First-principles data

ScAlN2 (space group R3m), -0.8% uniaxial strain along [1-100] by DFT (PBEsol) => shear modulus (VRH average) 55.32 GPa, polycrystalline Young's modulus (Hill) 149.6 GPa, strain energy per atom 0.522 meV atom⁻¹, uniaxial stress (tension positive) -1.612 GPa, Hill-averaged Poisson ratio 0.352
KNbS2 (space group No. 194) by DFT (PBEsol) => shear modulus (VRH average) 50.13 GPa, polycrystalline Young's modulus (Hill) 124.0 GPa, C11 147.9 GPa, C12 51.12 GPa, C13 35.63 GPa
WNb3 (space group No. 123) by MACE-MPA-0 (machine-learned potential) => shear modulus (VRH average) 28.69 GPa, polycrystalline Young's modulus (Hill) 82.24 GPa, C11 347.2 GPa, C12 147.5 GPa, C13 136.4 GPa, C33 317.2 GPa
chalcopyrite CuInSe2 (space group No. 122) by PET-OMAD-S (machine-learned potential) => shear modulus (VRH average) 19.99 GPa, polycrystalline Young's modulus (Hill) 54.00 GPa, C11 74.34 GPa, C12 51.98 GPa, C13 53.20 GPa, C33 76.37 GPa [experiment: shear modulus = 21.81 GPa (polycrystal, 295 K, from pulse-echo speeds of sound), Young's modulus = 68.8 GPa (chalcopyrite, ultrasound)]
MoCoAgCu (space group No. 216) by PET-OMat-S (machine-learned potential) => shear modulus (VRH average) 34.68 GPa, polycrystalline Young's modulus (Hill) 97.39 GPa, C11 244.6 GPa, C12 101.2 GPa, C13 162.1 GPa, C33 184.1 GPa
ZrWAlC (space group No. 186) by MACE-MPA-0 (machine-learned potential) => shear modulus (VRH average) 83.84 GPa, polycrystalline Young's modulus (Hill) 212.8 GPa, C11 262.1 GPa, C12 103.0 GPa, C13 105.4 GPa, C33 233.1 GPa
CaZn2As2 (space group No. 164) by DFT (PBEsol) => shear modulus (VRH average) 35.24 GPa, polycrystalline Young's modulus (Hill) 89.38 GPa, C11 133.0 GPa, C12 39.54 GPa, C13 31.48 GPa
TiWAlC (space group No. 187) by PET-OMAD-S (machine-learned potential) => shear modulus (VRH average) 110.7 GPa, polycrystalline Young's modulus (Hill) 272.7 GPa, C11 302.4 GPa, C12 99.67 GPa, C13 103.5 GPa, C33 304.7 GPa
B1 MgS, +1% axial strain in the [001] direction by DFT (PBEsol) => shear modulus (VRH average) 54.04 GPa, polycrystalline Young's modulus (Hill) 131.2 GPa, strain energy per atom 0.685 meV atom⁻¹, uniaxial stress (tension positive) 1.294 GPa, Hill-averaged Poisson ratio 0.214
GaAlP2 (space group No. 156), (0001)-plane biaxial strain: +2% by DFT (PBEsol) => shear modulus (VRH average) 46.77 GPa, polycrystalline Young's modulus (Hill) 116.1 GPa, C11 140.4 GPa, C12 45.26 GPa, C13 33.79 GPa
defect chalcopyrite HgAl2Se4 (space group No. 82) by DFT (PBEsol) => shear modulus (VRH average) 20.21 GPa, polycrystalline Young's modulus (Hill) 51.21 GPa, C11 53.24 GPa, C12 23.81 GPa, C13 30.67 GPa
GaAs, at 2 GPa by DFT (PBEsol) => shear modulus (VRH average) 44.01 GPa, polycrystalline Young's modulus (Hill) 111.3 GPa, C11 118.8 GPa, C12 58.66 GPa, C44 56.79 GPa [experiment: GaAs (F-43m) at ambient pressure: Young's modulus = 117 GPa, C12 = 53.2 GPa; GaAs (zinc blende, F-43m) at ambient pressure: C11 = 118.8 GPa; GaAs (zincblende, F-43m) at ambient pressure: shear modulus = 48.8 GPa (isotropic polycrystal average); GaAs (β-ZnS type, F-43m) at ambient pressure: C44 = 59.44 GPa (single crystal, 298 K)]
hexagonal NiS by PET-OMAD-S (machine-learned potential) => shear modulus (VRH average) 19.55 GPa, polycrystalline Young's modulus (Hill) 56.13 GPa, C11 183.5 GPa, C12 128.3 GPa, C13 121.6 GPa, C33 197.0 GPa
KAuF4 (space group No. 140) by DFT (PBEsol) => shear modulus (VRH average) 10.04 GPa, polycrystalline Young's modulus (Hill) 26.47 GPa, C11 31.42 GPa, C12 17.61 GPa, C13 20.45 GPa
w-BN by PET-OMAD-S (machine-learned potential) => shear modulus (VRH average) 359.4 GPa, polycrystalline Young's modulus (Hill) 812.1 GPa, energy difference ΔE with respect to the zincblende phase 21.87 meV atom⁻¹, Hill-averaged Poisson ratio 0.130, Vickers hardness (empirical model) 54.27 GPa, isotropic aggregate V_P 15.52 km s⁻¹ [experiment: Knoop hardness = 3400 kgf/mm² (wurtzite), longitudinal speed of sound = 16000 m/s (wurtzite, orientational average, inelastic X-ray scattering); BN (cubic, F-43m): shear modulus = 405 GPa (polycrystal, 298 K), Poisson's ratio = 0.12; BN (hexagonal, P63/mmc): Young's modulus = 33.9 GPa (ceramic, 296 K, hot-pressed, anisotropic, perpendicular direction)]
C15 LaMg2 (space group No. 227) by PET-MAD-S 1.6 (machine-learned potential) => shear modulus (VRH average) 19.38 GPa, polycrystalline Young's modulus (Hill) 48.45 GPa, C11 61.32 GPa, C12 17.71 GPa, C44 17.92 GPa, Hill-averaged Poisson ratio 0.250